Calculated properties

Calculations on orthorhombic Sr$_2$HfO$_4$ in Pbam with PBE yield a computed widest gap near the Fermi level of 3.455 eV and a computed gap between filled and empty levels of 3.455 eV.
With HSE06@PBE, we obtain for MgZnO2 in P3m1 a computed widest gap near the Fermi level of 3.394 eV and a computed gap between filled and empty levels of 3.394 eV. Experiment gives MgZnO2 (alloy, P63mc) a band gap of 4.5 eV (film).
With PBEsol, we obtain for triclinic CaFeP$_2$O$_7$ in P$\bar{1}$ a computed widest gap near the Fermi level of 0.609 eV and a computed gap between filled and empty levels of 0.466 eV.
Calculations on In substituting for Pb in tetragonal PbTiO3 in P4mm (16.7% In) with PBEsol yield a computed widest gap near the Fermi level of 0.988 eV and a computed gap between filled and empty levels of 0.113 eV.
With PW91, we obtain for monoclinic CuGaW$_2$O$_8$ in P2 a computed widest gap near the Fermi level of 0.603 eV and a computed gap between filled and empty levels of 0.603 eV.
Calculations on rhombohedral BiFeO$_3$ in R3c with HSE06 yield a computed widest gap near the Fermi level of 3.449 eV, a computed gap between filled and empty levels of 3.449 eV and a largest spin moment on one atom of 3.928 μB. As measured, BiFeO3 (R3c) has an ordered moment of 4.11 μB (rhombohedrally distorted perovskite, single crystal, for Fe).
With HSE06, we obtain for As substituting for S (AsS) in trigonal HfSnSSe$_3$ in P3m1 (on 1 of 4 sublattice sites) a computed widest gap near the Fermi level of 0.592 eV and a largest spin moment on one atom of 0.203 μB.
Calculations on the neutral N vacancy (VN) (site 3 of 4) in α-Si$_3$N$_4$ (simulation box of 28 atoms) with PBE yield a computed widest gap near the Fermi level of 1.227 eV and a computed gap between filled and empty levels of 0.000 eV. In the lab, undoped Si3N4 (P31c) shows an optical gap of 5.6 eV (powder, diffuse reflectance edge).
With RPBE, we obtain for a neutral Zn vacancy in ZnSiO3 in Imm2 (30-atom cell) a computed widest gap near the Fermi level of 3.067 eV and a computed gap between filled and empty levels of 0.000 eV.
Calculations on Si substituting for B (SiB) (site 1 of 3) in monoclinic B$_3$Al$_4$NAs$_6$ in Cm (on 1 of 9 sublattice sites) with r2SCAN yield a computed widest gap near the Fermi level of 0.444 eV and a computed gap between filled and empty levels of 0.000 eV.
With HSE06, we obtain for I substituting for S (IS) in a sheet of HfSSe (14.3% I substitution) (remark: doubtful: differences from other cells or methods may come from unequal k-meshes, smearings or other settings) a computed widest gap near the Fermi level of 1.395 eV, a net spin moment of the cell of 0.500 μB and a largest spin moment on one atom of 0.045 μB.
Calculations on body-centered tetragonal ZnO (at a (001) biaxial strain of +3%) with HSE03 yield a computed widest gap near the Fermi level of 2.134 eV and a computed gap between filled and empty levels of 2.134 eV. Experimentally, unstrained ZnO (phase not stated) has a band gap of 3.37 eV (intrinsic ZnO).
With PBEsol+D3(BJ), we obtain for rhombohedral MgCdZn$_2$O$_4$ in R3m a computed widest gap near the Fermi level of 0.415 eV and a computed gap between filled and empty levels of 0.415 eV.
With PBE+D3(BJ), we obtain for the neutral Bi self-interstitial (Bi$_{i}$) in monoclinic ordered BiBr$_{0.5}$I$_{2.5}$ in Cm (simulation box of 24 atoms) a computed widest gap near the Fermi level of 0.895 eV and a computed gap between filled and empty levels of 0.000 eV.
With PBEsol, we obtain for a neutral Cd-on-Te antisite defect (CdTe) (next to 1 Cd and 3 Mg) in rhombohedral ordered Mg$_{0.5}$Cd$_{0.5}$Te in R3m (-2% biaxial strain in the (0001) plane (cubic {111}), 28-atom supercell) a computed widest gap near the Fermi level of 0.735 eV and a computed gap between filled and empty levels of 0.480 eV.
With LDA, we obtain for Mg substituting for Ga in β-HGaO2 in Pmn21 (1 in 8) a computed widest gap near the Fermi level of 3.342 eV and a computed gap between filled and empty levels of 0.000 eV. In the lab, HGaO2 (Pnma) shows a band gap of 4.9 eV (nanostructure, UV-vis absorption).
Calculations on Hf substituting for Ge (HfGe) in monoclinic ordered Ge$_{0.25}$Si$_{0.75}$O$_2$ in P2/m (on 1 of 4 sublattice sites) with BLYP yield a computed widest gap near the Fermi level of 3.605 eV and a computed gap between filled and empty levels of 3.605 eV.
With mBJ, we obtain for N substituting for C (NC) in hexagonal Al$_2$CO in P$\bar{6}$m2 (on 1 of 8 sublattice sites) a computed widest gap near the Fermi level of 2.844 eV and a computed gap between filled and empty levels of 0.000 eV.
Calculations on tetragonal BaSrTi$_2$O$_6$ in P4mm with LDA (VWN) yield a computed widest gap near the Fermi level of 1.760 eV and a computed gap between filled and empty levels of 1.760 eV. In experiments on Ba0.5Sr0.5TiO3 (alloy, Pm-3m), the optical gap is 3.96 eV (film).
With PBE, we obtain for the neutral Si self-interstitial (Si$_{i}$) in rhombohedral Zn$_2$SnSiO$_6$ in R3 (simulation box of 40 atoms) a computed widest gap near the Fermi level of 1.166 eV and a computed gap between filled and empty levels of 0.773 eV.
With rev-vdW-DF2, we obtain for rhombohedral ordered WS$_{1.5}$Te$_{0.5}$ in R3m a computed widest gap near the Fermi level of 0.369 eV and a computed gap between filled and empty levels of 0.369 eV.
Calculations on a neutral Si vacancy (site 2 of 2) in Si2GeN4 in P21/m (42-atom cell) with PBE+D3(BJ) yield a computed widest gap near the Fermi level of 2.909 eV and a computed gap between filled and empty levels of 0.000 eV.
Calculations on the neutral I vacancy (VI) (site 2 of 2) in orthorhombic TlPbI$_3$ in Cmcm (simulation box of 30 atoms) with LAK yield a computed widest gap near the Fermi level of 1.110 eV and a computed gap between filled and empty levels of 0.562 eV. When undoped TlPbI3 (Cmcm) is measured, the band gap is 2.3 eV.
With optB86b-vdW, we obtain for Ir substituting for Nb (site 1 of 2) in MgNb2O6 in P-421m (1 in 8) a computed widest gap near the Fermi level of 1.024 eV and a computed gap between filled and empty levels of 0.000 eV. Measurements on undoped MgNb2O6 (Pbcn) find an optical gap of 4.2 eV (single crystal, 15 K, optical absorption edge).